DFT results

IrCu<sub>2</sub>Al<sub>4</sub> in Cmmm, at 3 GPa; PBEsol; near-Fermi-level density of states (DOS, window half-width ≈ 0.2 eV): 0.241 states/eV per atom
Li14Mn2O9 in P-3, +2% biaxial strain in the (0001) plane; r2SCAN+rVV10; cell volume per atom: 9.4 Å3/atom
Li2HgGeS2Se2 in Fmm2, +1% biaxial strain in the (001) plane; GLLB-SC; electron effective mass m*: 0.20 m0
BaSrLaNbO<sub>6</sub> in Cm; HSE06; heat of formation: -3.17 eV/atom
Nb3SeS in Cmcm; rev-vdW-DF2 (remark: doubtful); near-Fermi-level density of states (DOS, window half-width ≈ 0.2 eV): 0.481 states/eV per atom
MgPd<sub>3</sub> in Pmmn; r2SCAN; cell volume per atom: 15.3 Å3/atom
BaMnZnF6 in P312; B3LYP; calculated E<sub>g</sub>: 4.80 eV
Sb<sub>4</sub>MnSe<sub>8</sub> in R-3m, +0.8% biaxial strain in the (0001) plane; PBEsol; near-Fermi-level density of states (DOS, window half-width ≈ 0.4 eV): 0.401 states/eV per atom; degree of spin polarisation around E<sub>F</sub>: 12.97 %; maximum local spin moment: 3.716 μB; ΔE vs. the undeformed cell: 0.770 meV per atom; mean biaxial stress (tension positive): 0.674 GPa
La<sub>2</sub>Ni<sub>2</sub>In in P4/mbm, +1.2% biaxial strain in the (100) plane; r2SCAN; calculated E<sub>g</sub>: 0.00 eV [experiment: unstrained La2Ni2In (tetragonal Mo2FeB2 type, P4/mbm): band gap = 0 eV (metallic, no gap)]
C<sub>16</sub>H<sub>4</sub>F<sub>10</sub>N<sub>4</sub> in P-1, at 4 GPa; HSE06+D3(BJ); calculated minimum direct band gap: 3.230 eV
MgLa<sub>2</sub>TaO<sub>6</sub> in R-3; r2SCAN (remark: doubtful: a missing or small moment may come from starting with too little spin, or none); heat of formation: -3.38 eV/atom
LaAuAg in I4mm; HSE06; near-Fermi-level density of states (DOS, window half-width ≈ 0.2 eV): 0.393 states/eV per atom; avg. Fermi velocity v<sub>F</sub>: 7.196 10⁵ m/s